First-principles data

Within MS-PBEl, ZrNiCuAl in F-43m (+1.5% biaxial strain in the (001) plane, other dimensions held) is found to have a density of states within about 0.2 eV of the Fermi level of 0.458 states/eV per atom, a mean Fermi velocity of 3.850 10⁵ m/s, an energy relative to the unstrained cell of 5.568 meV/atom and a mean in-plane stress, positive in tension of 4.446 GPa.

Within GGA-PBEsol, Nb5Pd in Cmmm is found to have a density of states within about 0.2 eV of the Fermi level of 0.846 states/eV per atom.

Within LDA, NiAg3In2 in Pm (on the lattice of AuAg3In2) is found to have a density of states within about 0.2 eV of the Fermi level of 0.381 states/eV per atom.

Within GGA-PBEsol, BaZn2Si2 in I4/mmm is found to have a density of states within about 0.2 eV of the Fermi level of 0.177 states/eV per atom, a Drude plasma energy (mean over directions) of 3.984 eV, a Drude plasma energy (in the basal plane) of 4.300 eV, a Drude plasma energy (along c) of 3.261 eV, a resistivity times mean free path, ρλ (mean over directions) of 25.47 10⁻¹⁶ Ω m² and a resistivity times mean free path, ρλ (in the basal plane) of 22.62 10⁻¹⁶ Ω m².

Within r²SCAN, layered perovskite Sr2VO4 (+1% biaxial strain in the (001) plane) is found to have a density of states within about 0.2 eV of the Fermi level of 0.329 states/eV per atom, a spin polarisation near the Fermi level of 97.72 %, a largest spin moment on one atom of 0.866 μB, an energy relative to the unstrained cell of 2.419 meV/atom and a mean in-plane stress, positive in tension of 2.692 GPa.

CoZn2 in P-3m1 was studied in r2SCAN+SOC, where its density of states within about 0.2 eV of the Fermi level equals 0.669 states/eV per atom, its largest spin moment on one atom equals 1.818 μB and its largest orbital moment on one atom, in size equals 0.066 μB.

Within r2SCAN+SOC, Mg4Pt3AuGa2 in C2 (+1% biaxial strain in the (001) plane) is found to have a density of states within about 0.2 eV of the Fermi level of 0.291 states/eV per atom, an energy relative to the unstrained cell of 2.054 meV/atom and a mean in-plane stress, positive in tension of 1.771 GPa.

Ta2W3Ru2 in R-3m was studied in r²SCAN, where its density of states within about 0.2 eV of the Fermi level equals 0.776 states/eV per atom.

Within r²SCAN, SrCuGe in P6_3/mmc is found to have a density of states within about 0.2 eV of the Fermi level of 0.732 states/eV per atom.

Within AM05, iron monoaluminide (FeAl) in Pm-3m is found to have a density of states within about 0.2 eV of the Fermi level of 1.115 states/eV per atom, a mean Fermi velocity of 3.077 10⁵ m/s, a spin polarisation near the Fermi level of -72.40 % and a largest spin moment on one atom of 0.750 μB. In experiments on it, the ordered moment is 0 μB (for Fe).

SrCa2Al in P4mm was studied in optPBE-vdW, where its density of states within about 0.2 eV of the Fermi level equals 0.835 states/eV per atom and its mean Fermi velocity equals 3.474 10⁵ m/s.

Within GGA-PBEsol, Fe3Ni3Sb2As in P-6 (remark: not the ground state) is found to have a density of states within about 0.2 eV of the Fermi level of 0.923 states/eV per atom, a spin polarisation near the Fermi level of -54.88 % and a largest spin moment on one atom of 2.288 μB.